Calculated properties

Task: estimate the optB86b-vdW result for perovskite-type Mn4C (space group Pm-3m, no. 221) ((111) plane strained biaxially by -3%, remaining dimensions unchanged) (remark: doubtful).
Answer: magnetization M 0.07 μB per atom

As measured, VTbO4 (I41/amd) has a volume of 13.44 Å³/atom (diffraction).
Q: What does PBE+U give for VTbO4 (space group I41/amd, no. 141)?
A: The V/N is 13.9 Å³ per atom.